GAM predicts that K2RuCl6 (potassium hexachlororuthenate(IV)) (P-3m1) has a theoretical VBM–CBM gap of 0.00 eV. r²SCAN+rVV10 gives C5H4N2O3Se2 (P-1) (at 3 GPa) a theoretical VBM–CBM gap of 1.95 eV. HSE06 hybrid DFT gives CePt4In (F-43m) (+2% biaxial strain in the (001) plane) a theoretical VBM–CBM gap of 0.00 eV. Experimentally, unstrained CePt4In (cubic, F-43m) has a band gap of 0 eV (a metal, no gap). HSE06+D3 gives NOIF4 (I4cm) (at 1 GPa) a theoretical VBM–CBM gap of 2.07 eV. rSCAN gives Sc6YGaN8 (C2) a theoretical VBM–CBM gap of 0.72 eV. HSE06 hybrid DFT predicts that CsKNa2Te2 (I-4m2) has a theoretical VBM–CBM gap of 2.75 eV. HSE06 hybrid DFT gives full-Heusler MnCo2Si (+2.4% biaxial strain in the (001) plane, other dimensions held) a theoretical VBM–CBM gap of 0.00 eV. Measurements on unstrained MnCo2Si (full-Heusler, Fm-3m) find a band gap of 0 eV (metallic, no gap). DFT (PBEsol) gives KGaOTe (Pmm2) a theoretical VBM–CBM gap of 0.00 eV. SCAN predicts that PbGe7 (P-4m2) has a theoretical VBM–CBM gap of 0.00 eV. rev-vdW-DF2 gives VW2S6 (Cm) a theoretical VBM–CBM gap of 0.00 eV. r²SCAN50 gives C2ClNO (P-1) a theoretical VBM–CBM gap of 8.13 eV. DFT-LDA gives TiFe4In (F-43m) (+2.4% biaxial strain in the (111) plane, other dimensions held) (remark: doubtful) a theoretical VBM–CBM gap of 0.00 eV. HSE06+D3(BJ) gives Ta2PdS6 (C2/m) (-0.75% biaxial strain in the (001) plane) (remark: doubtful) a theoretical VBM–CBM gap of 0.26 eV. In experiments on Ta2PdS6 (C2/m), the band gap is 0.82 eV (nanostructure, 3 layers). DFT (PBEsol) gives CuGa2SbS2 (I-4m2) (on the lattice of CuGa2AsS2) a theoretical VBM–CBM gap of 0.00 eV. HISS gives HgCoC4N4Se4 (I-4) (+0.8% biaxial strain in the (001) plane) a theoretical VBM–CBM gap of 3.78 eV. DFT (PBEsol) predicts that RhCo6 (C2/m) (+1.5% biaxial strain in the (001) plane, other dimensions held) has a theoretical VBM–CBM gap of 0.00 eV. LAK predicts that PtPdGe2 (Pmn21) (+1.5% biaxial strain in the (001) plane, other dimensions held) has a theoretical VBM–CBM gap of 0.00 eV. DSH gives C5H5NO (P41212) a theoretical VBM–CBM gap of 6.16 eV. AM05 predicts that NbCr3Al2C2 (P3m1) has a theoretical VBM–CBM gap of 0.00 eV. revM06 gives LiCd2GaSe4 (I-4) a theoretical VBM–CBM gap of 3.68 eV. HSE06 hybrid DFT gives Pt5Al3 (Pbam) a theoretical VBM–CBM gap of 0.00 eV. r²SCAN+D3(BJ) gives SbS2 (C2/m) a theoretical VBM–CBM gap of 1.30 eV. HSE06 hybrid DFT predicts that Ge5SnS5Se (P3m1) (-4.5% biaxial strain in the (10-10) plane) has a theoretical VBM–CBM gap of 0.00 eV. HSE06+D3 gives Sn2S3Se (Pm) a theoretical VBM–CBM gap of 1.64 eV. SOGGA11-X predicts that Lu6TeO12 (R-3) has a theoretical VBM–CBM gap of 6.82 eV. HSE06 hybrid DFT predicts that LaInOSe2 (P4/nmm) has a theoretical VBM–CBM gap of 1.81 eV. r2SCAN meta-GGA gives Y8Pd (P-62m) (-2.4% biaxial strain in the (0001) plane) a theoretical VBM–CBM gap of 0.00 eV. DD-r²SCANH predicts that K2Ti4O9 (potassium tetratitanate) (C2/m) (at 12 GPa) has a theoretical VBM–CBM gap of 5.91 eV. When K2Ti4O9 (C2/m) at ambient pressure is measured, the band gap is 3.54 eV (optical absorption edge). DD-RSH-CAM predicts that cubic calcium metasilicate perovskite (Pm-3m) (-4.5% uniaxial strain along [001], other dimensions held) has a theoretical VBM–CBM gap of 8.20 eV. HSE03 gives PdTi (Pm-3m) (at 16 GPa) a theoretical VBM–CBM gap of 0.00 eV. PBEsol+DMFT gives NiPdZn10 (Imm2) (+0.75% uniaxial strain along [010]) a theoretical VBM–CBM gap of 0.00 eV. M05 predicts that Ge3Cl8 (F-43c) has a theoretical VBM–CBM gap of 5.38 eV.